CoNiCu in I4mm, (110) surface, 3.5 Å film
functional: PET-OMat-S (machine-learned potential)
E$_{surf}$: 2.1 J/m^2

ZnSnO3 in C2/m, (001) surface, 5.9 Å film
functional: MACE-MPA-0 (machine-learned potential)
E$_{surf}$: 0.7 J/m^2

(001) PdSi surface in No. 198, 4.9 Å slab
functional: r²SCAN
remark: doubtful: it includes the strain energy of another functional's geometry
E$_{surf}$: 0.6 J/m^2

(10$\bar{1}$1) SrAl$_{2}$Si$_{2}$ surface in No. 164, 13.0 Å slab
functional: r²SCAN
remark: doubtful: it includes the strain energy of another functional's geometry
E$_{surf}$: 0.6 J/m^2

(110) thortveitite-type In$_{2}$Ge$_{2}$O$_{7}$ surface in No. 12, 15.7 Å slab
functional: r²SCAN
E$_{surf}$: 1.0 J/m^2

InGaAl2N4 (indium gallium aluminum nitride) in I-4, #82, (100) surface, 9.2 Å thick
functional: GGA-PBE
E$_{surf}$: 2.4 J/m^2

(100) R-Nb$_{2}$O$_{5}$ surface, 6.5 Å slab
functional: GGA-PBE
E$_{surf}$: 0.6 J/m^2

(11$\bar{2}$0) B$_{2}$AsSb surface in No. 160, 3.5 Å slab
functional: LDA
remark: doubtful: it includes the strain energy of another functional's geometry
E$_{surf}$: 1.2 J/m^2

InTe in I4/mcm, (101) surface, 8.1 Å film
functional: SevenNet-0 (machine-learned potential)
E$_{surf}$: 0.3 J/m^2

Ti2C in R-3m, (11-20) surface, 7.7 Å film
functional: MACE-MPA-0 (machine-learned potential)
E$_{surf}$: 2.8 J/m^2

Sr2HfSnO6 in I4/m, (100) surface, 11.4 Å film
functional: MACE-MPA-0+D3(BJ) (machine-learned potential)
E$_{surf}$: 1.5 J/m^2

CdHgZnTe3 in Imm2, (100) surface, 4.5 Å film
functional: PET-OMat-S (machine-learned potential)
E$_{surf}$: 0.1 J/m^2

(11$\bar{2}$0) PtCoO$_{2}$ delafossite surface, 7.0 Å slab
functional: LDA
remark: doubtful: it includes the strain energy of another functional's geometry
E$_{surf}$: 2.2 J/m^2

(110) Heusler LiNi$_{2}$Sn surface, 10.6 Å slab
functional: GGA-PBE
E$_{surf}$: 1.0 J/m^2

Au2O3 in Fdd2, (010) surface, 12.8 Å film
functional: BLYP
remark: doubtful: it includes the strain energy of another functional's geometry
E$_{surf}$: 1.0 J/m^2

(001) Pt surface, 5.9 Å slab
functional: PET-OMAD-S (machine-learned potential)
E$_{surf}$: 2.1 J/m^2
experiment: Pt (Fm-3m): mean surface energy 2.49 J/m² (by extrapolating the liquid's surface tension to 0 K)

matlockite-type BaFI in P4/nmm, (100) surface, 6.9 Å film
functional: GGA-PBE
E$_{surf}$: 0.4 J/m^2

(100) CsAgF$_{3}$ surface in No. 140, 12.6 Å slab
functional: WC
remark: doubtful: it includes the strain energy of another functional's geometry
E$_{surf}$: 0.3 J/m^2

(0001) ilmenite-type LiNbO$_{3}$ surface, 18.9 Å slab
functional: CHGNet 0.3.0+D3(BJ) (machine-learned potential)
E$_{surf}$: 0.5 J/m^2

(100) SrSnP surface in No. 129, 8.6 Å slab
functional: GGA-PBEsol
E$_{surf}$: 0.8 J/m^2

(10$\bar{1}$0) WN surface in No. 194, 4.9 Å slab
functional: GGA-PBEsol
E$_{surf}$: 1.4 J/m^2

Rh2SiGe in Pmc21, (010) surface, 19.3 Å film
functional: r²SCAN
E$_{surf}$: 2.3 J/m^2

(11$\bar{2}$0) TiS surface in No. 187, 8.2 Å slab
functional: optB88-vdW
remark: doubtful: it includes the strain energy of another functional's geometry
E$_{surf}$: 1.9 J/m^2

(10$\bar{1}$0) Ru surface, 7.0 Å slab
functional: GGA-PBEsol
remark: doubtful: it includes the strain energy of another functional's geometry
E$_{surf}$: 3.4 J/m^2